At the PBEsol level, TaCo3 [R-3m] (-1.2% biaxial strain in the (0001) plane) shows a volume per atom of 11.3 Å3/atom. In the lab, unstrained TaCo3 (R-3m) shows a volume of 12.21 Å³/atom (diffraction).